Computed values

Crystal, Symmetry, System, Method, Remark, Result, measured
In4Al4S3Se5, Pm, -, PET-OMAD-S+D3(BJ) (machine-learned potential), -, arithmetic mean of the Voigt and Reuss shear moduli 16.62 GPa; Young's modulus (Voigt–Reuss–Hill average) 43.24 GPa; maximum zone-centre phonon frequency ω_max of the modelled cell 425.7 cm^-1; polycrystalline Poisson's ratio ν (Hill average) 0.300, -
RbYCdAs2, Cmc21, "(010) facet, 22.5 Å thin film", DFT (PBEsol), -, surface energy γ 0.9 J m-2, -
SnSiGe2, Pm, "Sb_Ge (site 4 of 6), doped with 8.33% antimony", rSCAN, doubtful, mean density of states in a window of roughly ±0.4 eV centred on EF 0.153 states/eV per atom, -
InGa4As5, I-4, "(100) facet, 4.6 Å thin film", hybrid DFT (HSE06), -, calculated VBM–CBM gap 1.0 eV, "Ga0.8In0.2As (alloy, F-43m): band gap = 1.13 eV (film, 300 K, direct; epitaxial single crystal on (100) GaAs, n = 1e17-1e18 cm-3, electroreflectance)"
MoWS4, P-6m2, "Sb_Mo, 1-in-4 doping, with -1% equibiaxial strain parallel to (0001)", PW91, doubtful, net spin magnetization integrated over the cell 0.000 Bohr magnetons; largest local magnetic moment (spin contribution) 0.000 Bohr magnetons, -
Ge2BiSbTe5, Cm, -, DFT (r2SCAN), "doubtful: the k-mesh, or the interpolation on it, may be too coarse", volume per atom 33 Å3/atom, -
AgReO4, I41/a, "(001) surface, 5.8 Å film", DFT (PBE), -, ionization energy 7.5 eV, -
cotunnite-type barium dihydride, -, "Sr_Ba, 1 out of 8", DFT (PBEsol), -, ΔE_sub -0.1 eV, -
SrMg2CO, P3m1, -, DFT (PBEsol), -, formation energy -0.8 eV/atom, -
MoNbS4, P-6m2, "neutral Vac_Mo, 24-atom cell, μi = μi(pure element)", SevenNet-0 (machine-learned potential), doubtful: it includes the strain energy of another functional's geometry, energy of formation 5.8 eV, -
AuCu3Sn4, C2/m, "(010) facet, 10.5 Å thin film", DFT (r2SCAN), -, mean density of states in a window of roughly ±0.2 eV centred on EF 0.316 states/eV per atom, -
zinc-blende ZnSe, -, "(110) facet, 6.0 Å thin film", PBE+D4, doubtful: it includes the strain energy of another functional's geometry, surface energy γ 0.6 J m-2, "surface energy = 0.6 J/m² ((110) face, fracture energy, fracture experiments)"
TiMoSi2, Pmn21, "(100) facet, 5.9 Å thin film", DFT (PBEsol), -, E_vac − EF 4.5 eV, -
WMoSi4, Cmmm, "(010) surface, 11.7 Å film", DFT-LDA, -, mean density of states in a window of roughly ±0.2 eV centred on EF 0.428 states/eV per atom, -
MgCdZnO3, Cm, "neutral Zn_i, 36-atom supercell", hybrid DFT (HSE06), -, calculated largest eigenvalue gap in the neighborhood of the Fermi level 1.857 eV; calculated energy of the lowest unoccupied state relative to the highest occupied state 0.000 eV, -
CrO3 (chromic anhydride), Ama2, "neutral Vac_O (site 3 of 3), 32-atom host supercell, O-rich regime", rVV10, -, energy of formation 2.8 eV, -
NiGaS2Cl2, -, nanosheet, DFT-LDA, -, total magnetic moment per atom 0.0 μB/atom, -
PdCd3, Pm-3m, "(111) surface, 7.2 Å film", DFT (PBEsol), -, surface energy γ 0.8 J m-2, -
InAlNSb, R3m, -, PET-MAD-S 1.6 (machine-learned potential), -, volume per atom 22 Å3/atom, -
Ir5CoAl6, Cmmm, "(010) surface, 12.7 Å film", DFT-LDA, -, E_vac − EF 5.1 eV, -
BaPtSi3, I4mm, -, MACE-MPA-0 (machine-learned potential), -, formation energy -0.6 eV/atom, -
Sc2VN3, P-3m1, "(10-10) facet, 10.5 Å thin film", DFT-LDA, -, avg. NN distance rNN 2.034 Å; film thickness (nucleus to nucleus) 9.400 Å; minimum interatomic distance 1.833 Å, -
CdZnO2, P4/mmm, "neutral Cd vacancy, 32-atom cell", DFT-LDA, doubtful, mean density of states in a window of roughly ±0.4 eV centred on EF 0.262 states/eV per atom, -
Al2Cu, Pmmm, "(110) facet, 8.7 Å thin film", DFT (PBEsol), -, mean density of states in a window of roughly ±0.2 eV centred on EF 0.411 states/eV per atom, -
ZnTe, F-43m, "Se substituting for Te, 1 in 16", DFT-LDA, doubtful, ΔE_sub -0.4 eV, -
HfGe2 (hafnium digermanide), Cmcm, "neutral Vac_Ge (6-fold site), 30-atom host supercell, Ge-rich regime", optB88-vdW, doubtful: it includes the strain energy of another functional's geometry, energy of formation 0.3 eV, -
beta-bismuth(I) iodide, -, -, r²SCAN+rVV10, -, calculated largest eigenvalue gap in the neighborhood of the Fermi level 0.752 eV; calculated energy of the lowest unoccupied state relative to the highest occupied state 0.752 eV, band gap = 0.09 eV (ARPES)
HfCoNiSi2, C2/m, "(010) facet, 3.7 Å thin film", DFT (r2SCAN), -, mean density of states in a window of roughly ±0.2 eV centred on EF 0.582 states/eV per atom, -
Al3GaN4, -, sheet, DFT (r2SCAN), -, calculated VBM–CBM gap 3.3 eV, -
MgGa2GeN4, I-4, "Zn_Ga (site 2 of 2), 1 out of 10", DFT (PBEsol), -, lattice parameter a 4.488 Å; c lattice constant 9.188 Å; average distance from the dopant site to its 4 nearest neighbors 1.997 Å; volume change per atom 0.263 %, -
SnPbO2, P4/nmm, -, rev-vdW-DF2, -, calculated min. direct gap 1.673 eV, -
InS, P-6m2, "sheet, 3 layers", PBE+D3(BJ), -, calculated VBM–CBM gap 1.2 eV, "bulk InS (orthorhombic, Pnnm): band gap = 1.9 eV"